First-principles data

Cs2MgHgF6 (P-3m1, trigonal) by r²SCAN+rVV10 → volume 19 Å³ per atom
Ti3Ni4 (P-6m2, hexagonal) by r²SCAN → volume 13 Å³ per atom; vs measured: Ti3Ni4 (R-3): volume 13.23 Å³/atom (diffraction)
Cs2InAlH6 (Cmcm) by r²SCAN → volume 23 Å³ per atom
K3Fe4S6 (Fmm2, orthorhombic) by r²SCAN → volume 23 Å³ per atom
CsPCl6 (R-3m, rhombohedral) by r²SCAN → volume 29 Å³ per atom
Cs2MgI4 (P21/m, monoclinic) by r²SCAN+rVV10 → volume 47 Å³ per atom
NiAs-type TiAs by r²SCAN+rVV10 → volume 17 Å³ per atom
Li3Sc3Te2O12 (R3) by r²SCAN+rVV10 → volume 11 Å³ per atom
K3AuO (Cmcm, orthorhombic) by r²SCAN → volume 28 Å³ per atom; vs measured: K3AuO (Pm-3m): volume 28.78 Å³/atom (diffraction)
K3AlP2 (Ibam, orthorhombic) by r²SCAN → volume 29 Å³ per atom; vs measured: K3AlP2 (P-1): volume 29.67 Å³/atom (diffraction)
HgMo3Te3 (P63/m, hexagonal) by r²SCAN → volume 28 Å³ per atom
MgF2 (P42/m, tetragonal) by GGA-PBE → volume 17 Å³ per atom; vs measured: MgF2 (P42/mnm): volume 10.87 Å³/atom (diffraction)
La3FeO5 (Pm) by r²SCAN+U → volume 18 Å³ per atom
Zn2CoWO6 (R3, rhombohedral) by r²SCAN+U → volume 11 Å³ per atom
CuAl3TaN5 (R3m, rhombohedral) by HSE → volume 11 Å³ per atom
Mg2CoH7 (Fm-3m, cubic) by GGA-PBE → volume 7 Å³ per atom
olivine MgMnSiO4 by r²SCAN+U → volume 11 Å³ per atom
PbIrO3 (Fd-3m, cubic) by GGA-PBE → volume 14 Å³ per atom
FeCrO2(OH)2 (Pm, monoclinic) by r²SCAN+rVV10 → volume 9 Å³ per atom
CrU2N3 (Immm, orthorhombic), no spin by r²SCAN → volume 12 Å³ per atom
CrVTe2I (Pnma) by r²SCAN → volume 28 Å³ per atom
gamma-Ga by GGA-PBE → volume 19 Å³ per atom; vs measured: volume 18.63 Å³/atom (220 K, diffraction)
Ta3WS8 (R3m, rhombohedral) by r²SCAN+rVV10 → volume 19 Å³ per atom
Li2O (P2/m, monoclinic) by r²SCANh → volume 8 Å³ per atom; vs measured: Li2O (Fm-3m): volume 8.18 Å³/atom (diffraction)
AgBiHf2O6 (R3, rhombohedral) by r²SCAN → volume 13 Å³ per atom
SrIr4B4 (P42/n) by r²SCAN → volume 13 Å³ per atom
FrAcSiS4 (P212121) by HSEsol → volume 29 Å³ per atom
Gd2Sc2OsCl4 (Cc, monoclinic) by r²SCAN → volume 25 Å³ per atom
Sr2Fe2O5 (Cmmm, orthorhombic) by r²SCAN+U → volume 13 Å³ per atom; vs measured: Sr2Fe2O5 (Ima2): volume 13.57 Å³/atom (diffraction)
Sc2Mn3Al (P63/mmc, hexagonal) by r²SCAN → volume 17 Å³ per atom
FeHfF6 (Fm-3m, cubic) by GGA-PBEsol → volume 17 Å³ per atom
Ba2CoNbO6 (Fm-3m, cubic) by GGA-PBEsol → volume 12 Å³ per atom